DFT results

formula & symmetry & system & theory & theoretical band-gap energy [eV] & measured \\
\hline
SnSSe & P6_3mc, No. 186 & two-dimensional (2D) nanosheet, number of layers: 2 & DFT-LDA & 0.76 & SnSSe (alloy, P-3m1): band gap = 1.59 eV (nanostructure, diffuse reflectance) \\
In2SeS (100) & Pmn2_1, No. 31 & 8.2 Å slab & DFT (PBEsol) & 1.26 & - \\